Calculated properties

Within GGA-PBE, Sr2HfTiO6 (P4/mmm) (at 3 GPa) is found to have a lattice constant a of 4.035 Å, a lattice constant c of 8.003 Å, a density of 6.340 g/cm³, a mean distance to the nearest neighbour of 2.141 Å, a shortest distance from Ti to its first shell of neighbours of 1.923 Å and a longest distance from Ti to its first shell of neighbours of 2.018 Å.

IrLaSi₃ (I4mm, #107) (-0.75% (110) biaxial strain) was studied in r²SCAN, where its lattice constant a equals 4.285 Å, its lattice constant c equals 9.794 Å, its density equals 7.674 g/cm³, its mean distance to the nearest neighbour equals 2.531 Å, its shortest distance from Si to its first shell of neighbours equals 2.375 Å and its longest distance from Si to its first shell of neighbours equals 2.596 Å. Measurements on unstrained IrLaSi3 (I4mm) find a = 4.282, c = 9.839 Å.

Cd₃F₂Br₄ (I4/mmm, #139) (+2.4% (001) biaxial strain) was studied in GGA-PBEsol, where its lattice constant a equals 8.111 Å, its lattice constant c equals 8.428 Å, its density equals 4.162 g/cm³, its mean distance to the nearest neighbour equals 2.410 Å, its shortest distance from F to its first shell of neighbours equals 2.107 Å and its longest distance from F to its first shell of neighbours equals 2.107 Å.

Ni₂Co₂SiGe (P3m1, #156) was studied in GGA-PBEsol, where its lattice constant a equals 3.904 Å, its lattice constant c equals 4.930 Å, its density equals 8.576 g/cm³ and its mean distance to the nearest neighbour equals 2.318 Å.

Within PBE+D3(BJ), In₂B₄N₃P₃ (Amm2, #38) (at 4 gigapascals) is found to have a lattice constant a of 6.110 Å, a lattice constant b of 3.165 Å, a lattice constant c of 17.05 Å, a density of 4.108 g/cm³, a mean distance to the nearest neighbour of 1.689 Å and a shortest distance from In to its first shell of neighbours of 1.970 Å.

Within PBE+U, Hg₄PdRh₁₂Gd₆ (Im3̄m, #229) is found to have a lattice constant a of 9.676 Å.

Within GGA-PBEsol, ZnCd₂Pd (Pmm2, #25) is found to have a lattice constant a of 3.007 Å, a lattice constant b of 4.530 Å, a lattice constant c of 4.917 Å, a density of 9.834 g/cm³ and a mean distance to the nearest neighbour of 2.769 Å.

SnPbCO (P3m1, #156) was studied in rev-vdW-DF2, where its lattice constant a equals 3.668 Å, its lattice constant c equals 6.599 Å, its density equals 7.642 g/cm³ and its mean distance to the nearest neighbour equals 2.221 Å.

Within GGA-PBEsol, B4N3P (Pmm2) is found to have a lattice constant a of 2.714 Å, a lattice constant b of 5.508 Å, a lattice constant c of 3.846 Å, a density of 3.357 g/cm³, a mean distance to the nearest neighbour of 1.628 Å and a shortest distance from N to its first shell of neighbours of 1.567 Å.

Within GGA-PBEsol, CsCl-type CsBr (Pm-3m) is found to have a lattice constant a of 4.247 Å, a density of 4.614 g/cm³, a mean distance to the nearest neighbour of 3.678 Å and a shortest distance from Cs to another atom of 3.678 Å. Experiment gives CsBr (Pm-3m) a = 4.29 Å (cubic CsCl type, quoted experimental value) and a density of 4.44 g/cm³ (CsCl type, 293 K).

MoW₂O₉ (Cmmm, #65) was studied in GGA-PBEsol, where its lattice constant a equals 7.393 Å, its lattice constant b equals 12.77 Å, its lattice constant c equals 3.796 Å, its density equals 5.629 g/cm³, its mean distance to the nearest neighbour equals 1.898 Å and its shortest distance from O to its first shell of neighbours equals 1.895 Å.

Heusler MnPd2Sb (Fm-3m) was studied in GGA-PBEsol, where its lattice constant a equals 6.367 Å, its density equals 10.03 g/cm³ and its mean distance to the nearest neighbour equals 2.757 Å. When it is measured, a = 6.428 Å (L2_1, x-ray analysis).